Simulation summary

Q: What does DFT-PBEsol give for chalcopyrite CuGaS2?
A: The volume is 18.3 Å³ per atom.
In experiments on it, the volume is 18.75 Å³/atom (diffraction).